Benchmark for RbGa3P6O20 (C2221)

Volume: calculated: r²SCAN 13.21 Å³/atom | lab: 13.16 Å³/atom (298 K, diffraction)